crystal	symmetry	case	theory	remark	result	lab value
BeCd2S8Zn5	R3m, rhombohedral	-	r2SCAN0+SOC	-	calculated minimum direct energy gap 3.656 eV	-
ZnInF6	R-3	-	PET-MAD-S 1.6 (machine-learned potential)	-	C44 37.37 GPa; polycrystalline Poisson's ratio ν (Hill average) 0.164; longitudinal wave velocity of the polycrystalline aggregate 3.567 km/s; transverse sound velocity vt of the polycrystalline aggregate 2.261 km/s; Debye temperature from elastic constants 315.8 K	-
AlInLi2S4	I-4, tetragonal	-	r2SCAN	-	harmonic mean of the directional hole effective masses 0.908 m_e; ω_max(Γ) of the simulation cell 432.7 1/cm	-
LiZnAsO4	I-4	on the lattice of LiZnPO4	PBEsol	-	calculated VBM–CBM gap 3.1 eV	-
Mg2Se3Sn2Te	Cm, monoclinic	same cell size and shape as Mg2Pb2Se3Te	r2SCAN	-	average nearest-neighbor distance ⟨dNN⟩ 2.783 Å; mean bond length between the Sn site and its 6 nearest neighbours 3.076 Å	-
AgCu3Ti2	P-6m2, hexagonal	-	SCAN	doubtful: it includes the strain energy of another functional's geometry	mixing energy relative to TiCu2 and TiAg2 in the P6/mmm structure 35.18 meV atom⁻¹	-
N2SiSr	I-42d, tetragonal	-	PBEsol	-	ω_max(Γ) of the simulation cell 913.6 1/cm	-
ZnAlSbTe	R3m	-	PET-OMat-S (machine-learned potential)	-	C44 23.31 GPa; polycrystalline Poisson's ratio ν (Hill average) 0.262; longitudinal wave velocity of the polycrystalline aggregate 4.106 km/s; transverse sound velocity vt of the polycrystalline aggregate 2.330 km/s; Debye temperature from elastic constants 248.5 K	-
Al3B4NP6	R3m, rhombohedral	-	r2SCAN	without LO-TO splitting	highest-frequency Γ mode without LO–TO splitting 889 1/cm	-
Co2InZn	P4/mmm, tetragonal	-	HSE06	-	compression modulus 161 GPa	-
hexagonal GeMn3	-	uniaxial [0001] strain of -2.25%, laterally clamped	r2SCAN	-	lowest q = 0 optical phonon frequency ν_opt (minus sign if imaginary) 113.3 1/cm	-
WC-type niobium mononitride	-	+1.2% shear deformation between [11-20] and [0001]	HSE06	-	calculated VBM–CBM gap 0.0 eV	unstrained NbN (Fm-3m): band gap 0 eV (a metal, no gap)